First-principles data

Crystal; Space group; Case; Functional; Remark; Result; lab value
B3AlP2As2; Cm; -; PET-OMat-S (machine-learned potential); without LO-TO splitting; top zone-centre optical mode 709 cm⁻¹; -
Fe3S4; Fd-3m; -; PBEsol; -; atomic volume 14.2 A^3/atom; Fe3S4 (R-3m): volume 17.13 Å³/atom (diffraction)
Zr4HfC2N3; I4/mmm; -; PBEsol; -; E_form -1.60 eV per atom; -
Rb2AgYCl6; Fm-3m; -; CHGNet 0.3.0+D3(BJ) (machine-learned potential); -; atomic volume 29.4 A^3/atom; -
TaWMo3P5; P3m1; -; PET-OMAD-S (machine-learned potential); -; atomic volume 14.4 A^3/atom; -
In3Ga; Cmmm; pressurized to 4 GPa; PBEsol; -; atomic volume 22.1 A^3/atom; -
Zn4GaAl7; R3m; -; MACE-MPA-0 (machine-learned potential); -; E_form 0.06 eV per atom; -
Zr2Pt3S2Se8; P-3m1; -; PBE+D3(BJ); -; electronic density of states near the Fermi level (within about 0.4 eV) 0.193 states/eV per atom; -